Calculated properties

NaNbO3 in R3m / r2SCAN meta-GGA / calculated smallest direct gap: 3.736 eV [experiment: NaNbO3 (Pbcm): smallest direct gap 4.45 eV (295 K, spectroscopic ellipsometry)]
PtCr3N in Pm-3m, +3.6% biaxial strain in the (111) plane / MACE-MPA-0 (machine-learned potential) / energy relative to the unstrained cell: 22.97 meV/atom / mean in-plane stress, positive in tension: 8.707 GPa
Cr2K3CsF12 in P-4m2 / PBE+U / magnetic moment: 0.22 μB/atom
elpasolite VKRb2F6 / r2SCAN meta-GGA / density of states within about 0.2 eV of the Fermi level: 0.760 states/eV per atom / spin polarisation near the Fermi level: 100 % / largest spin moment on one atom: 1.834 μB
Ga3AlAs4 in Amm2, -4.5% uniaxial strain along [001] / r2SCAN meta-GGA / electron effective mass: 0.06 m_e
Cu2PBr in P-6m2, at 4 GPa / PBE+D3(BJ) / change in volume: -7.419 %
Zn3Mn in Pm-3m / DFT (PBE) (remark: not the ground state) / magnetic moment: 0.66 μB/atom
TlLi3Te3 in Pm-3m, -0.5% biaxial strain in the (111) plane / DFT (PBE) / lattice constant a: 6.019 Å / density: 4.631 g/cm³ / mean distance to the nearest neighbour: 3.009 Å / shortest distance from Tl to its first shell of neighbours: 3.009 Å / longest distance from Tl to its first shell of neighbours: 3.009 Å / strain normal to the (111) plane: 0.669 %
In8CoY2 in P4/mmm / DFT (PBE) / largest spin moment on one atom: 0.000 μB
Al3Zr3C5 in P6_3/mmc, +1% uniaxial strain along [0001] / DFT (PBEsol) / volume: 12.1 Å³/atom
Ta2O5 in Pmm2, -2% biaxial strain in the (001) plane / DFT (PBE) / longest distance from Ta to its first shell of neighbours: 2.304 Å / strain normal to the (001) plane: 1.418 %
Ce2HfO6 in Immm, +2% uniaxial strain along [100] / DFT (PBEsol) / hole mass (harmonic mean over directions): 1.553 m_e / energy relative to the unstrained cell: 2.862 meV/atom / uniaxial stress, positive in tension: 3.921 GPa
rock salt HfN / revPBE / density of states within about 0.2 eV of the Fermi level: 0.292 states/eV per atom
Sn2TiS6 in P-3m1, -2.4% biaxial strain in the (0001) plane / PBE+D3(BJ) / volume: 20.5 Å³/atom
ordered In2S1.5Te1.5 in Immm, at 2 GPa / DFT-LDA / volume: 23.8 Å³/atom
Ge2Si in Imm2 / GFN1-xTB (tight binding) (remark: doubtful) / electron effective mass: 0.29 m_e
GaCsS2-mC16 in C2/c, -1% uniaxial strain along [010] / PET-OMat-S (machine-learned potential) / volume: 33.0 Å³/atom [experiment: unstrained GaCsS2 (C2/c): volume 30.83 Å³/atom (diffraction)]
TiO2-II in Pbcn, -2.4% biaxial strain in the (010) plane / DFT (PBEsol) / calculated smallest direct gap: 2.694 eV [experiment: unstrained TiO2 (anatase, I41/amd): smallest direct gap 3.98 eV (experiment quoted from earlier work)]
AlGaIn2N4 in Cm, +2% biaxial strain in the (001) plane, other dimensions held / DFT (PBE) / energy relative to the unstrained cell: 10.54 meV/atom / mean in-plane stress, positive in tension: 6.183 GPa
Mo2SSe2Te in P3m1 / PBE+D3(BJ) / calculated smallest direct gap: 1.387 eV
BaSr2Sn3O9 in Cmmm / MACE-MPA-0 (machine-learned potential) / shear modulus (Hill average): 83.93 GPa / Young's modulus (Hill average): 209.0 GPa / Poisson's ratio (Hill average): 0.245 / longitudinal speed of sound in a polycrystal: 6.248 km/s / transverse speed of sound in a polycrystal: 3.631 km/s / elastic Debye temperature: 496.1 K
ordered Ge0.75Si0.25 in R3m / DFT (PBE) / lattice constant a: 4.015 Å / lattice constant c: 19.67 Å / density: 4.461 g/cm³ / mean distance to the nearest neighbour: 2.442 Å
WNbSe4 in P-6m2 / SevenNet-l3i5 (machine-learned potential) (remark: doubtful: it includes the strain energy of another functional's geometry) / formation energy: -0.68 eV/atom
FeCo in R-3m / SevenNet-l3i5 (machine-learned potential) / volume: 11.0 Å³/atom [experiment: FeCo (Pm-3m): volume 11.66 Å³/atom (diffraction)]